Computed values

(1 0 0)-oriented Co4 Ga2 Mn7 V1 Zn2 surface (space group #111) by r²SCAN => surface energy γ 1.98 J m⁻²
(1 1 0)-oriented Ag6 O12 S1 surface (space group #216) by r²SCAN => surface energy γ 0.32 J m⁻²
Ba2 C6 F5 Sr1 (space group #187) by r2SCAN, for the best-conducting or the mean polarisation => energy of the lowest-lying plasmon mode for the most conducting or the mean polarization 2.23 eV
CaAlZr6N8 (space group P3m1) by r²SCAN => minimum ħω_p over polarizations 0.28 eV, second-highest principal plasma energy divided by the highest 1, solar absorptivity of a planar surface 23 %, daylight transmittance at a film thickness of 10 nm 86 %, localized surface plasmon resonance quality factor −ε1/ε2 at 800 nm 14.66, optical reflectivity at a wavelength of 800 nm 97 %
TiS2 (space group R-3m) by r2SCAN+D4 => shear modulus G 20 GPa, Young's modulus (Y) 50 GPa
CdInTe2 (space group R-3m) by r²SCAN => crystal density 6.91 g/cc, formation energy with respect to competing phases 97 meV atom⁻¹, atomization energy per atom 2.43 eV/atom, total density of states (TDOS) at EF 0.21 per eV per atom; vs experimental value: CdInTe2 (tetragonal (β)): density 5.55 g/cm³
B1 N1 Se1 Sn1 (space group #4) by r2SCAN+rVV10 => shear modulus G 26 GPa, Young's modulus (Y) 67 GPa
alpha-GaO(OH) (space group #62) by PBE0 => heat of formation -1.64 eV/atom; vs experimental value: formation enthalpy -705.1 kJ/mol (powder, from solubility measurements and heat-capacity entropy)
(3 3 1)-oriented In2 O4 Sr1 surface (space group #227) by r²SCAN (remark: may be polar) => surface energy γ 1.23 J m⁻²
Hf2 Hg1 O12 Sr3 Zr2 (space group #1), temperature: 300 by Boltzmann equation in the hybrid HSE06 => direction-averaged lattice thermal conductivity κ_lat at 300 K from the HSE06 phonon BTE 2.02 W/(m·K), LTC in the most thermally resistive direction at 300 K from the phonon Boltzmann equation at the HSE06 level 1.94 W/(m·K), lattice thermal conductivity anisotropy ratio κ_max/κ_min at 300 K (BTE, HSE06) 1.09, mean phonon Γ/ω (HSE06, 300 K) 3.3 %, relative coherence contribution to the lattice thermal conductivity at 300 K (BTE, HSE06) 26.70 %
B4 N2 O3 (space group #11) by r2SCAN+rVV10 => volume per atom 9.2 Å^3/atom
Ag1 Ga1 Hg2 S4 (space group #121), bands: hse06, direction: fastest, kelvin: 300, field: 100, length: 50 by ensemble Monte Carlo (on r2SCAN's valleys corrected by HSE06) => electron vd,max 1.88 10⁷ cm/s, electric field to reach 90% of the maximum electron drift velocity 29 kV/cm, field strength at which the electron drift velocity vd peaks 38 kV/cm, drop in electron drift velocity from its peak to its value at twice the peak field 29 %, electron drift velocity at 100 kV/cm 1.14 10⁷ cm/s, average energy per electron in an electric field of 100 kV/cm 1.135 eV
Ge1 O4 Si1 (space group #65), temperature: 300, grain: 20 by Boltzmann equation in r2SCAN => mean κ_lat at T = 300 K obtained by solving the phonon Boltzmann equation with r2SCAN force constants 52.41 W/(m·K), lowest principal lattice thermal conductivity at 300 K from the phonon Boltzmann equation with r2SCAN force constants 40.58 W/(m·K), ratio of maximum to minimum directional lattice thermal conductivity at 300 K from the Boltzmann transport equation with the r2SCAN functional 1.67, mean phonon Γ/ω at 300 K (r2SCAN BTE) 0.69 %, ratio of coherence conductivity κc to total lattice thermal conductivity κL at 300 K (BTE with the r2SCAN functional) 0.65 %, r2SCAN orientationally averaged lattice thermal conductivity κ_lat for 20 nm grains at 300 K 15.0 W/(m·K)
O4 Sb1 Sc1 (space group #65) by r²SCAN => minimum eigenvalue of the thermal expansion tensor at T = 300 K calculated with r2SCAN 0.5 ppm/K, r2SCAN linear thermal expansion coefficient (LTEC) along the direction of maximum expansion at 300 K 6.2 ppm/K
(1 0 0)-oriented As1 K1 Na2 surface (space group #225) by r2SCAN+rVV10 => surface energy γ 0.51 J m⁻²
La3AuIn2 (space group P-3m1) by r2SCAN, from the optical spectrum => ħω_p (Drude) 3.11 eV